DFT results

formula	symmetry	method	remark	result	experiment
Mg₄P₆N₁₂Se	I-43m	r²SCAN	-	highest lattice vibrational frequency 1188 cm^-1; highest LO phonon frequency at Γ 1173 cm^-1; phonon band center 564 cm^-1; θD (from mean phonon frequency) 1082 K; width of the widest forbidden frequency range between phonon bands 53 cm^-1; zero-point energy 104.9 meV per atom	-
Ba₂AlRuO₆	Fm-3m	r²SCAN	-	highest lattice vibrational frequency 727 cm^-1; phonon band center 326 cm^-1; θD (from mean phonon frequency) 625 K; width of the widest forbidden frequency range between phonon bands 50 cm^-1; zero-point energy 60.6 meV per atom; heat capacity per unit mass at constant volume and 298 K 0.400 J/g·K	-
Sr2FeNbO6	P21/c	r2SCAN+U	-	highest lattice vibrational frequency 817 cm^-1; phonon band center 311 cm^-1; θD (from mean phonon frequency) 597 K; width of the widest forbidden frequency range between phonon bands 139 cm^-1; zero-point energy 57.9 meV per atom; heat capacity per unit mass at constant volume and 298 K 0.480 J/g·K	-
iron trigallide	P4₂/mnm	r²SCAN	-	highest lattice vibrational frequency 380 cm^-1; highest LO phonon frequency at Γ 380 cm^-1; phonon band center 187 cm^-1; θD (from mean phonon frequency) 359 K; width of the widest forbidden frequency range between phonon bands 0 cm^-1; zero-point energy 34.8 meV per atom	Debye temperature 382 K (single crystal, calorimetric, T^3 term of heat capacity below 3 K)
ruthenium disulphide	Pnnm	r²SCAN	-	highest lattice vibrational frequency 471 cm^-1; phonon band center 300 cm^-1; θD (from mean phonon frequency) 576 K; width of the widest forbidden frequency range between phonon bands 0 cm^-1; zero-point energy 55.8 meV per atom; heat capacity per unit mass at constant volume and 298 K 0.377 J/g·K	-
AgCuInGaTe₄	I-4	r2SCAN+rVV10	-	highest lattice vibrational frequency 212 cm^-1; highest LO phonon frequency at Γ 212 cm^-1; phonon band center 117 cm^-1; θD (from mean phonon frequency) 225 K; width of the widest forbidden frequency range between phonon bands 21 cm^-1; zero-point energy 21.8 meV per atom	-
AuAsO₃	C2/m	r²SCAN	may be too low, without LO-TO splitting	highest lattice vibrational frequency 760 cm^-1	-
CrGeS₃	P2₁/m	r2SCAN+rVV10	may be too low, without LO-TO splitting	highest lattice vibrational frequency 361 cm^-1	-